Calculated properties

PBEsol run on AgBaAs (P-6m2) finished: bulk modulus = 53 GPa
HSE06 run on LaSc2NS2 (P-3m1) finished: elastic constant C33 = 208.2 GPa, elastic constant C44 = 93.13 GPa, Poisson's ratio (Hill average) = 0.250, longitudinal speed of sound in a polycrystal = 6.567 km/s, transverse speed of sound in a polycrystal = 3.793 km/s, elastic Debye temperature = 484.8 K
PBEsol run on Mg2RuGa3 (R-3m) finished: lowest optical phonon at the zone centre (negative if imaginary) = 52.24 cm⁻¹
PET-MAD-S 1.6 (machine-learned potential) run on CsHgInF6 (P312) (remark: without LO-TO splitting) finished: highest zone-center phonon = 469 cm-1
PET-OMat-S (machine-learned potential) run on SrLa2InN (P4/mmm) finished: volume = 28 Å³/atom
PBEsol run on AgTaWMo (Pmmm) finished: bulk modulus = 236 GPa
r2SCAN run on Lu2CN2O2 (P63/mmc) (remark: without LO-TO splitting) finished: highest zone-center phonon = 2239 cm-1
PET-OMat-S (machine-learned potential) run on PtSi2 (Fm-3m) finished: formation energy = -0.4 eV/atom
LDA run on CdAsP (I212121) (remark: doubtful: it includes the strain energy of another functional's geometry) finished: energy of mixing from CdAs2 and CdP2 in the I4122 structure = 20.23 meV/atom
HSE06 run on Pb3GeSi10 (R3m) (remark: doubtful: it includes the strain energy of another functional's geometry) finished: formation energy = 0.3 eV/atom
AM05 run on L21 MnIr2Al finished: volume = 13 Å³/atom
r2SCAN run on BaEu4La (P4/mmm) finished: volume = 46 Å³/atom
SCAN run on Nb3Pd (Pm-3n) (remark: doubtful: it includes the strain energy of another functional's geometry) finished: formation energy = -0.2 eV/atom
r²SCAN+D3(BJ) run on RbAcSeTe (R3m) finished: electron effective mass = 0.54 m_e
r2SCAN run on TiMoCN (P-3m1) finished: volume = 10 Å³/atom
r²SCAN+D3(BJ)-ATM run on alpha-cristobalite GeO2, +2.25% uniaxial strain along [100] finished: static dielectric constant = 5 [experiment: unstrained GeO2 (P42/mnm): static permittivity 14.5 (single crystal, in the basal plane, infrared reflectance)]